DFT results

We ran rev-vdW-DF2 on CoB in Pnma and found that its E_form is -0.4 eV per atom.
When chalcostibite copper antimony disulphide is calculated with DFT-PBEsol, the E_form is -0.3 eV per atom. In experiments on it, the formation enthalpy is -127 kJ/mol (at 298 K, by electromotive force measurements).
We ran PET-OMat (a learned potential that was trained on PBE), at its own relaxed structure and not DFT's on A15 GaMo3 in Pm-3n and found that its E_form is -0.1 eV per atom. Measurements on it find a formation enthalpy of -66.4 kJ/mol (powder, high-temperature direct synthesis calorimetry).
We ran r2SCAN-L on cubic nickel diselenide and found that its E_form is -0.2 eV per atom. When it is measured, the formation enthalpy is -108.78 kJ/mol.
When α-manganese monoarsenide in P6_3/mmc is calculated with PBE0, the E_form is -0.4 eV per atom. In experiments on MnAs (P63/mmc), the formation enthalpy is -0.295 eV/atom (hexagonal, 298 K).
When NaSi3BO8 in P-1 is calculated with SCAN, the E_form is -2.9 eV per atom.
We ran r2SCANh on Cu2MgSiS4 in Pmn21 and found that its E_form is -0.9 eV per atom.
When cubic Laves phase LuAl2 in Fd-3m is calculated with vdW-DF-cx, the E_form is -0.5 eV per atom.